Simulation summary

compound; symmetry; system; theory; remark; calculated band gap [eV]; experiment
CrMn₂Sn; Fm-3m; same cell size and shape as WMn₂Sn; revPBE; doubtful; 0.00; -
ScGaO₃; R3c; same cell size and shape as InGaO₃; GGA-PBEsol; -; 3.46; -
TlSe-type thallium indium telluride; -; (110)-plane biaxial strain: +2%; rev-vdW-DF2; doubtful: so small a gap may close between the k-points; 0.04; unstrained TlInTe2 (I4/mcm): band gap = 0.86 eV (indirect)
Bi₃SbS₃Te₃; -; atomically thin sheet, strained -2% along both in-plane axes; HSE06@PBE; -; 1.43; -
beta-GaS; P63/mmc; started as P63/mmc; r²SCAN+rVV10; -; 1.86; band gap = 2.53 eV (beta polytype, hexagonal, 300 K, photomodulated reflectance)
In₅PSb₄; R3m; -; rSCAN; -; 0.00; -
WMoS₄; -; atomically thin sheet, +1% in-plane uniaxial strain perpendicular to the shortest lattice vector; HSE03; -; 2.14; -
ZrS₂ (zirconium disulphide); Fm-3m; -; r²SCAN; doubtful: so small a gap may close between the k-points; 0.10; ZrS2 (1T octahedral layered, P-3m1): band gap = 1.68 eV
SrTiO₃ (strontium titanium trioxide); Amm2; -; rSCAN; -; 2.34; SrTiO3 (Pm-3m): band gap = 3.2 eV (bulk)
Pb₃HfTi₂O₉; Cmmm; at 8 GPa; HSEsol; -; 3.18; -
InGa3O6; R3; +1% biaxial strain in the (0001) plane; HSE06@PBE; -; 3.89; (In0.25Ga0.75)2O3 (alloy): band gap = 4.55 eV (PLD film)
Al₂Ga₆Te₃Se₃S₂; Pm; at 4.5 GPa; PBEsol+D3(BJ); -; 0.45; -
hcp iridium; P6₃/mmc; (0001)-plane biaxial strain: +2%; r²SCAN; -; 0.00; unstrained Ir (Fm-3m): band gap = 0 eV (a metal, no gap)
In₂GaSbAs₄; I-4; -; PBE+D3(BJ); -; 0.00; -
TaNb₂C₃; Immm; uniaxial ε_[001] = -2.25%, ε⊥ = 0; PW91; -; 0.00; -
Li₃Cd; Fm-3m; uniaxial ε_[111] = +1.5%, ε⊥ = 0; LDA; -; 0.00; -
TiSnS₂Se₂; C2/m; uniaxial ε_[010] = +3%, ε⊥ = 0; vdW-DF; -; 0.00; -
rutile TiO2; P42/mnm; -0.75% biaxial strain in the (001) plane; GGA-PBE; -; 1.78; unstrained TiO2 (rutile, P42/mnm): band gap = 3.0 eV (bulk)
Co₄GeSi₃; R3; -; PBE0; doubtful: the step to a band edge, which was taken from another method's bands, may not hold here; 0.65; -
B6P; R-3m; at 4.5 GPa; HSE06@PBE; doubtful: the k-points may have missed a band edge, or a crossing of bands; 3.50; B6P (rhombohedral, R-3m) at ambient pressure: band gap = 3.4 eV (298 K, indirect)
InAl₂P₃; P3m1; at 6 GPa; GGA-PBE; -; 1.12; -
ScTaO₄ (scandium orthotantalate); Cmc2₁; -; GGA-PBEsol; -; 3.38; -
La₂BiTiO₆; Fm-3m; -; AM05; -; 0.00; -
α-anhydrous beryllium sulfate; -; -; GGA-PBEsol; -; 6.92; -
KNbO₃ (potassium metaniobate); Pm-3m; -; HSE06@PBE; -; 3.38; -
MoSSe; P3m1; -; HSE06@PBE; -; 0.97; MoSSe (P3m1): optical gap = 1.68 eV (film, 1 layer, photoluminescence)
MgSn₅O₆; Pm; at 5 GPa; TPSS; -; 0.49; -
MgZnGe₂O₆; R3; same cell size and shape as MgZnSn₂O₆; r²SCAN; -; 2.46; -
In₈Se₅S₃; Cm; -; r²SCAN+rVV10; -; 1.00; -
ZrSiC2; P63mc; -; GGA-PBE; -; 0.69; -
CdZnO₂; Pmc2₁; uniaxial strain ε = +2% along [001]; mBJ; -; 1.77; -
ZrOS (zirconium oxide sulfide); P3m1; -; r²SCAN; -; 2.02; -